DFT results

With DFT-HSE06, we obtain for ordered Ga0.8Al0.2P0.4As0.6 (space group No. 160) ((0001) plane strained biaxially by +3%) an average volume per atom of 23.0 Å³/atom. With HISS, we obtain for TiWCoCu (space group Pmmm) (+1% uniaxial strain along [001]) an average volume per atom of 13.1 Å³/atom. Calculations on LuHf2Ir3Co3In3 (space group No. 44) with PET-OMat-S (machine-learned potential) (remark: not the ground state) yield a formation energy from the elements of -0.46 eV per atom. With DFT-PBEsol, we obtain for In3AlN3As (space group No. 8) a formation energy from the elements of -0.18 eV per atom. Calculations on ScMn3Pb2 (space group P-3m1) with DFT-PBEsol (remark: not the ground state; doubtful: the cell and its end members may not have kept one structure) yield a mixing energy relative to Sc2Pb and Mn2Pb in the P63/mmc structure of -89.68 meV per atom. Calculations on theta-Al2O3 ((001) plane strained biaxially by -2%) with DFT-PBEsol yield an E_strain of 8.725 meV per atom and a ⟨σ_∥⟩ (tension positive) of -7.230 GPa. Calculations on MoAl (space group No. 63) with DFT-HSE06 yield a calculated electronic band gap of 0.00 eV. With DFT-r2SCAN, we obtain for VRuGe (space group P-6m2) a formation energy from the elements of -0.24 eV per atom. Calculations on KRb2ScCl6 (space group No. 148) with DFT-HSE06 yield an average volume per atom of 32.1 Å³/atom. Calculations on HfMoS3Te (space group P3m1) (+1.6% biaxial strain in the (0001) plane) with r²SCAN+rVV10 yield a strain perpendicular to the (0001) plane of -0.696 %. With WC, we obtain for TaVMo2 (space group C2/m) a density of states N(E) averaged over approximately E_F ± 0.2 eV of 0.835 states/eV per atom and an avg. Fermi velocity v_F of 5.326 10⁵ m/s. With HISS, we obtain for Ca5MgGe2O2 (space group No. 44) a m_e* of 0.11 m0. Calculations on ordered Al0.5Ga0.5O (space group No. 9) with DFT-r2SCAN yield an average volume per atom of 15.0 Å³/atom. Calculations on B3 MgTe (uniaxial strain ε = +2.4% along [001]) with DFT-PBEsol yield a calculated smallest valence-to-conduction band gap at the same k-point of 2.294 eV. Measurements on unstrained MgTe (F-43m) find a band gap of 3.6 eV. With DFT-PBEsol, we obtain for MgCdZnTe3 (space group No. 8) a formation energy from the elements of -0.53 eV per atom. With Stillinger-Weber (force field), we obtain for ordered Zn0.5Hg0.5Se0.25Te0.75 (space group No. 156) ((10-10) plane strained biaxially by -0.8%) (remark: without LO-TO splitting) a maximum zone-center phonon frequency (no LO-TO splitting) of 275 cm-1. With DFT-r2SCAN, we obtain for Sn5Pb3O12 (space group No. 1) a m_e* of 1.12 m0. Calculations on Rb2PdCl2FBr (space group No. 38) with DFT-PBEsol yield a m_e* of 1.12 m0. Calculations on wurtzite-derived Mg2SbN3 with DFT-r2SCAN (remark: without LO-TO splitting) yield a maximum zone-center phonon frequency (no LO-TO splitting) of 741 cm-1. Calculations on Li6Br2ICl3 (space group No. 1) with DFT-r2SCAN yield an average distance from Cl to its 4 nearest neighbors of 2.399 Å. Calculations on TaV (space group No. 129) (m/n superlattice, m = 2, n = 2) with DFT-HSE06 yield a density of states N(E) averaged over approximately E_F ± 0.4 eV of 1.158 states/eV per atom. With DFT-HSE06, we obtain for Au2POF5 (space group No. 44) (at the lattice parameters of Ag2POF5) a calculated smallest valence-to-conduction band gap at the same k-point of 2.478 eV. With optB86b-vdW, we obtain for V2Nb2MoWP6 (space group R3) an average volume per atom of 14.6 Å³/atom. Calculations on LiCo2Si (space group No. 225) (at the lattice parameters of LiRh2Si) with HISS yield a calculated electronic band gap of 0.00 eV.